First-principles data

| compound | symmetry | measured | method | mean atomic volume [Å3/atom] |
|---|---|---|---|---|
| BaSrPdGa | R3m | - | MACE-MPA-0 (machine-learned potential) | 36.6 |
| ScAl4N5 | Imm2 | - | r²SCAN | 11.2 |
| Sc3ZnAl2 | P4/mmm | - | r2SCAN+rVV10 | 18.8 |
| BaHAt | P4/nmm | - | PET-MAD-S 1.6 (machine-learned potential) | 31.6 |
| Ti2MoSeTe5 | Cm | - | rVV10 | 26.7 |
| ZrNbSn2Te8 | Pm | - | r2SCAN+D3(BJ) | 31.5 |
| NbRh | P21/m | NbRh (P4/mmm): volume 15.38 Å³/atom (diffraction) | r²SCAN | 15.8 |
| Ga2Sc3InN6 | P1 | - | r²SCAN | 13.6 |